First-principles data

[HSE06] BaPtAs2 (Cmcm), r2SCAN structure, axes c < a < b: G/A (ballistic) across (111) = 0.395 ×10¹⁵ S/m²
[RPBE] ε-Cu3Sn (Pmmn), with the a axis shorter than b: lattice constant a = 4.3788 angstrom, length of lattice vector b = 5.6007 angstrom, c-axis lattice parameter = 4.9321 angstrom [lab value: a = 4.32, b = 5.49, c = 4.74 Å (diffraction, on the paper's own axes)]
[ωB97M-V//PBE0-D3(BJ)] the gas-phase reaction Sb(iPr)3 → Sb(iPr)2 + iPr: bond dissociation enthalpy (BDE) at 298 K = 217.8 kJ mol⁻¹, Gibbs free energy change of the reaction at 298 K and 1 bar = 157 kJ mol⁻¹, Gibbs free energy change of the reaction at 500 K and 1 bar = 116 kJ mol⁻¹, Gibbs free energy change of the reaction at 700 K and 1 bar = 75 kJ mol⁻¹
[ωB97M-V/C-PCM//B3LYP-D4] the aqueous reaction HF + H8O13Si8 (SMILES O[Si]12O[SiH]3O[SiH]4O[SiH]5O[SiH](O3)O[SiH](O[SiH](O5)O[SiH](O4)O1)O2) → H7FO12Si8 (SMILES F[Si]12O[SiH]3O[SiH]4O[SiH]5O[SiH](O3)O[SiH](O[SiH](O5)O[SiH](O4)O1)O2) + H2O, undissociated molecules at 1 mol/L in pure water, no explicit solvent (remark: checked against only a few measurements): ΔrG(25 °C) = -25.4 kJ mol⁻¹
[r2SCAN] wurtzite AlN, Cᵢ center, charge +2, C3v symmetry, local vibrational mode: the only one, mainly a stretch of N-C: ¹²C→¹³C isotope shift of the harmonic frequency for the defect's C atom = -44.4 cm-1, change in harmonic vibrational frequency upon ¹⁵N labeling of one ¹⁴N located 1.19 Å from the C of the defect = -29.2 cm-1
[PBE0-D3(BJ)//ωB97X-D3(BJ)] gas-phase dissociative electron attachment e⁻ + TaMe → Ta + CH3⁻ (remark: not checked against measurements; an atom's spin-orbit lowering may be too small): thermodynamic threshold energy at 0 K = 2.61 eV
[r2SCAN-D4//ωB97X-D3(BJ)] the gas-phase ion-pair formation e⁻ + SnF4(PH3) → SnF3(PH3)⁺ + F⁻ + e⁻ (remark: not checked against measurements): thermodynamic threshold energy at 0 K = 9.12 eV
[harmonic transition-state theory on rev-vdW-DF2] surface reaction RuO(ads) → Ru(ads) + O(ads) on Ru(101̄1) (remark: this method missed its lab check on barriers): log10(kf/s⁻¹) at 200 °C = 10.7, log10(kf/s⁻¹) at 300 °C = 11.2, log10(kf/s⁻¹) at 400 °C = 11.4, log₁₀(k_−1/s⁻¹), reverse step, per site with θ = 1 for each reacting adsorbate, T = 300 °C = 8.4
[r2SCAN+rVV10] H-covered Si0.5Ge0.5(001)-2×1, strained to the lattice of Si (−2.0%), reaction PH3(g) + H* → PH2* + H2(g) (exchange with a surface group; the two bonds swap partners) at a surface Si atom, 2.36 nm² cell (remark: not checked against measurements; one random arrangement of the alloy): barrier height referenced to the adsorbed state = 2.11 eV, transition-state energy relative to the separated reactants = 1.89 eV, reverse barrier from the adsorbed products = 2.20 eV, ΔE‡_overall, largest rise from any state to a subsequent one, desorption step included = 2.11 eV
[r2SCAN] Ge-substituted Pca2₁ ZrO₂, 6.25% of cation sites, (111)-oriented film, ε = 0% (biaxial), one Zr₃₀Ge₂O₆₄ special quasirandom structure, monodomain, x1 along the long cell axis, x3 along P referenced to fluorite (remark: not checked against measurements): elastic modulus C44 = 78 GPa, elastic modulus C55 = 53 GPa, elastic modulus C66 = 94 GPa
[ωB97M(2)//PBE0-D3(BJ)] the gas-phase reaction Ni(EtCp)2 + H2O → Ni(EtCp)(OH) + EtCpH (remark: not checked against measurements): ΔH_rxn at 298 K = 125.9 kJ mol⁻¹
[r2SCAN+rVV10] aluminum–gallium co-doped tetragonal ZrO₂ (P42/nmc), on 3.12% and 3.12% of cation sites respectively, with 1.56% of O sites vacant as compensation, fully relaxed Zr₃₀AlGaO₆₃ supercell, one special quasi-random structure: effective coordination number of Al = 4.0, average length of bonds to Al = 1.822 angstrom, effective coordination number of Zr = 6.5, average length of bonds to Zr = 2.145 angstrom, effective coordination number of Ga = 4.0, average length of bonds to Ga = 1.898 angstrom
[harmonic transition-state theory on optB88-vdW//rev-vdW-DF2] reaction Ni(tmeda)Cl* → Ni(tmeda)* + Cl* on Ni/Si-terminated NiSi(111), tmeda: tetramethylethylenediamine (remark: the same calculation in rev-vdW-DF2 missed its lab check on barriers; no saddle, as the path falls straight to the products): log10(kf/s⁻¹) at 200 °C = 12.8, log10(kf/s⁻¹) at 300 °C = 12.8, log10(kf/s⁻¹) at 400 °C = 12.8, log₁₀(k_−1/s⁻¹), reverse step, per site with θ = 1 for each reacting adsorbate, T = 300 °C = 5.4
[RPBE ΔSCF on r2SCAN+rVV10 geometries] Mo(110), with half a layer of O in threefold hollows (2×1), N atom (bonded to 2 C and Zr, and to Mo of the surface; one of 3 alike) of intact adsorbed ZrCp(NMe2)3, coverage 0.89 per nm² (remark: its lab check passed, but had no case like this; at best metastable, as a reacted form is lower): N 1s binding energy (referenced to the Fermi level, calibrated to one measured line) = 397.94 eV
[HSE06] H interstitial near the amorphous ZrO₂/amorphous SiO₂ interface, distance to interface 1 = 0.8 Å, in a-SiO₂, CN(O) = 1 at q = +1, CN(Zr) = 1 at q = -1, EF - E_VBM(a-ZrO₂) = 0, μ referenced to H₂ molecules (remark: one site in one model; its depth differs with its charge; not checked against measurements): defect formation energy in charge state +1 = -3.12 eV
[r2SCAN] amorphous InGaZnO4, Ga atom (bonded to 4 O and 1 H; to 4 O without the defect; 1.71 Å from the defect) at interstitial H (charge -1; as H on metal; nearest metals Zn at 1.7 Å, Ga at 1.7 Å, Zn at 2.7 Å, Ga at 3.2 Å and Ga at 3.2 Å) (remark: not checked against measurements; a learned potential made the glass; usually not the lowest form at this charge; without the cell's charged background, about 0.2 eV higher per unit of positive charge; with the core hole its sign may differ): Ga 1s binding energy shift without final-state effects, relative to the Ga average in the defect-free film = -0.07 eV, initial-state Ga 1s core-level shift (CLS) from the same atom's binding energy in the pristine structure = -0.23 eV